{"compound": "(110) HfTi2V2N5 surface", "space_group": "I4/mmm, No. 139", "system": "8.5 Å thick layer", "method": "optPBE-vdW", "theoretical VBM–CBM gap [eV]": 0.00}
{"compound": "(010) MgSiPAs surface", "space_group": "Cc, No. 9", "system": "12.4 Å thick layer", "method": "mTASK", "theoretical VBM–CBM gap [eV]": 1.74}
{"compound": "(100) MgLaRhSi2 surface", "space_group": "I-4m2, No. 119", "system": "4.1 Å thick layer", "method": "HISS", "theoretical VBM–CBM gap [eV]": 0.00}
{"compound": "Ni4Au2CuAgPb8", "space_group": "C2/m, No. 12", "method": "DFT-r2SCAN", "theoretical VBM–CBM gap [eV]": 0.00}
{"compound": "Ca2V2O7", "space_group": "C2/m", "system": "(110) surface, 11.2 Å film", "method": "DFT-HSE06", "theoretical VBM–CBM gap [eV]": 5.00, "experiment": "bulk Ca2V2O7 (P-1): band gap = 2.67 eV (powder, UV-visible absorption edge)"}
{"compound": "Ir2Zn2B", "space_group": "P4/mbm", "method": "DFT-HSE06", "theoretical VBM–CBM gap [eV]": 0.00}
{"compound": "(11-20) Mg2YPd4Al surface", "space_group": "R-3m, No. 166", "system": "9.0 Å thick layer", "method": "HISS", "theoretical VBM–CBM gap [eV]": 0.00}
{"compound": "Ba2NiCu", "space_group": "R3m, No. 160", "method": "SOGGA", "theoretical VBM–CBM gap [eV]": 0.00}
{"compound": "Fe3Ni", "space_group": "R-3m", "system": "(0001) surface, 4.8 Å film", "method": "r²SCAN+rVV10", "theoretical VBM–CBM gap [eV]": 0.00}
{"compound": "(100) ordered In0.5Al0.5Se surface", "space_group": "C2/c, No. 15", "system": "12.0 Å thick layer", "method": "DFT-PBEsol", "remark": "doubtful: the gap is so narrow that the bands may be crossed or inverted", "theoretical VBM–CBM gap [eV]": 0.08}
{"compound": "(11-20) BaPdP surface", "space_group": "P63/mmc, No. 194", "system": "4.2 Å thick layer", "method": "DFT-HSE06", "theoretical VBM–CBM gap [eV]": 0.00}
{"compound": "BaAg3In", "system": "(100) film, roughly 8 Å in thickness, outermost Ag sites occupied by Au", "method": "DFT-HSE06", "theoretical VBM–CBM gap [eV]": 0.00}
{"compound": "(001) NaErCl4 surface", "space_group": "P2/c, No. 13", "system": "6.8 Å thick layer", "method": "DFT-HSE06", "theoretical VBM–CBM gap [eV]": 4.63}
{"compound": "YbPdZn", "space_group": "Pnma, No. 62", "method": "N12", "remark": "4f levels left out", "theoretical VBM–CBM gap [eV]": 0.00}
{"compound": "InVSe2", "space_group": "P-6m2", "method": "HISS", "theoretical VBM–CBM gap [eV]": 0.00}
{"compound": "Ti3Ag", "space_group": "P4/nmm", "system": "(100) surface, 8.6 Å film", "method": "DFT-r2SCAN", "theoretical VBM–CBM gap [eV]": 0.00}
{"compound": "Fe4CoPdNi2", "space_group": "I4mm, No. 107", "method": "DFT-r2SCAN", "theoretical VBM–CBM gap [eV]": 0.00}
{"compound": "(110) BaTiV2O8 surface", "space_group": "C2/m, No. 12", "system": "4.7 Å thick layer", "method": "DFT-HSE06", "theoretical VBM–CBM gap [eV]": 4.15}
{"compound": "ordered LaGa0.8Al0.2", "space_group": "P4/mmm, No. 123", "method": "DFT-HSE06", "theoretical VBM–CBM gap [eV]": 0.00}
{"compound": "WPt2", "space_group": "Immm", "system": "(010) surface, 3.9 Å film", "method": "DFT-HSE06", "theoretical VBM–CBM gap [eV]": 0.00}
{"compound": "Zr2InN", "system": "(11-20) film, approximately 10 Å thick, indexed in the ordered unit cell, with Ga on the outermost In sites", "method": "DFT-HSE06", "theoretical VBM–CBM gap [eV]": 0.00}
{"compound": "BaPdAs", "space_group": "P-6m2", "method": "HISS", "theoretical VBM–CBM gap [eV]": 0.00}
{"compound": "L12 MgPt3", "method": "MS2", "theoretical VBM–CBM gap [eV]": 0.00}
{"compound": "(010) Zr3Pt3ZnAl2 surface", "space_group": "Amm2, No. 38", "system": "6.1 Å thick layer", "method": "r²SCAN+SOC", "theoretical VBM–CBM gap [eV]": 0.00}
{"compound": "Ca2MgCoRh", "space_group": "C2/c", "method": "PBEsol+DMFT", "theoretical VBM–CBM gap [eV]": 0.00}
{"compound": "MnCoZn2", "space_group": "I4/mmm, No. 139", "method": "DFT-PBEsol", "theoretical VBM–CBM gap [eV]": 0.00}
{"compound": "(10-10) YPd2Sn surface", "space_group": "P63/mmc, No. 194", "system": "11.8 Å thick layer", "method": "optB86b-vdW", "theoretical VBM–CBM gap [eV]": 0.00, "experiment": "bulk YPd2Sn (phase not stated): band gap = 0 eV (a metal, no gap)"}
{"compound": "GaIn2N3", "space_group": "Imm2, No. 44", "method": "B1WC", "theoretical VBM–CBM gap [eV]": 1.03}
{"compound": "Fe12Ir2AlSn", "space_group": "P2/m", "method": "DFT-HSE06", "theoretical VBM–CBM gap [eV]": 0.00}
{"compound": "ScAu8Ga2", "space_group": "C2/m", "method": "HISS", "theoretical VBM–CBM gap [eV]": 0.00}
{"compound": "Sc4IrBi2", "space_group": "I4/mcm", "system": "(101) surface, 12.3 Å film", "method": "DFT-HSE06", "theoretical VBM–CBM gap [eV]": 0.00}
{"compound": "InBiO2", "system": "(10-10) film, approximately 9 Å thick, indexed in the ordered unit cell, with As on the outermost Bi sites", "method": "DFT-HSE06", "theoretical VBM–CBM gap [eV]": 0.00}